Within r²SCAN, D022 NbAl3 in I4/mmm is found to have a density of states within about 0.2 eV of the Fermi energy of 0.150 states/eV per atom and a mean magnitude of the group velocity on the Fermi surface of 2.958 10⁵ m/s.

Within GGA-PBEsol, ZrNbMoC2 in R3m is found to have a density of states within about 0.2 eV of the Fermi energy of 0.299 states/eV per atom, a G_Hill of 128.0 GPa, a VRH-averaged elastic modulus E of 324.7 GPa, a c11 of 442.6 GPa, a c12 of 103.8 GPa and a c13 of 145.8 GPa.

gamma-titanium aluminide was studied in r²SCAN, where its density of states within about 0.2 eV of the Fermi energy equals 0.791 states/eV per atom and its mean magnitude of the group velocity on the Fermi surface equals 4.144 10⁵ m/s.

Within GGA-PBEsol, C1 N2 Nb1 Zr2 in I4mm is found to have a density of states within about 0.2 eV of the Fermi energy of 0.310 states/eV per atom, a G_Hill of 168.7 GPa, a VRH-averaged elastic modulus E of 420.0 GPa, a c11 of 489.5 GPa, a c12 of 226.2 GPa and a c13 of 111.6 GPa.

L21 ScPt2In was studied in MS2, where its density of states within about 0.2 eV of the Fermi energy equals 0.433 states/eV per atom and its mean magnitude of the group velocity on the Fermi surface equals 7.803 10⁵ m/s.

HfTiB2 in P4/mmm was studied in GGA-PBE, where its density of states within about 0.2 eV of the Fermi energy equals 0.570 states/eV per atom and its mean magnitude of the group velocity on the Fermi surface equals 6.163 10⁵ m/s.

Au1 Mg1 in P4/nmm was studied in SCAN, where its density of states within about 0.2 eV of the Fermi energy equals 0.333 states/eV per atom and its mean magnitude of the group velocity on the Fermi surface equals 9.667 10⁵ m/s.

Al2 Cu1 Ir1 in P4/mmm was studied in r²SCAN, where its density of states within about 0.2 eV of the Fermi energy equals 0.252 states/eV per atom, its mean magnitude of the group velocity on the Fermi surface equals 7.402 10⁵ m/s, its G_Hill equals 90.41 GPa, its VRH-averaged elastic modulus E equals 233.2 GPa, its c11 equals 282.6 GPa and its c12 equals 133.3 GPa.

white tin (tin) (pressure: 4 GPa) was studied in GGA-PBEsol, where its density of states within about 0.2 eV of the Fermi energy equals 0.435 states/eV per atom, its mean magnitude of the group velocity on the Fermi surface equals 13.42 10⁵ m/s, its direction-averaged Drude plasma frequency equals 9.485 eV, its Drude plasma frequency for light polarized in the basal plane equals 9.738 eV, its free-carrier plasma energy in the c direction equals 8.958 eV and its orientation-averaged ρλ product equals 7.978 10⁻¹⁶ Ω m².

As measured, unstrained Ca2N (R-3m) has a plasma energy of 2.78 eV (Drude-Lorentz fit to reflectivity). dicalcium nitride in R-3m (+0.75% (0001) biaxial strain) was studied in revPBE, where its density of states within about 0.2 eV of the Fermi energy equals 0.290 states/eV per atom, its mean magnitude of the group velocity on the Fermi surface equals 4.845 10⁵ m/s, its direction-averaged Drude plasma frequency equals 2.726 eV, its Drude plasma frequency for light polarized in the basal plane equals 3.280 eV, its free-carrier plasma energy in the c direction equals 0.883 eV and its orientation-averaged ρλ product equals 32.59 10⁻¹⁶ Ω m².

Within SCAN, tantalum phosphide in P-6m2 is found to have a density of states within about 0.2 eV of the Fermi energy of 0.148 states/eV per atom.

Heusler YPd2Pb in Fm-3m was studied in GGA-PBEsol, where its density of states within about 0.2 eV of the Fermi energy equals 0.507 states/eV per atom, its mean magnitude of the group velocity on the Fermi surface equals 5.582 10⁵ m/s, its G_Hill equals 25.94 GPa, its VRH-averaged elastic modulus E equals 72.19 GPa, its c11 equals 131.1 GPa and its c12 equals 101.1 GPa.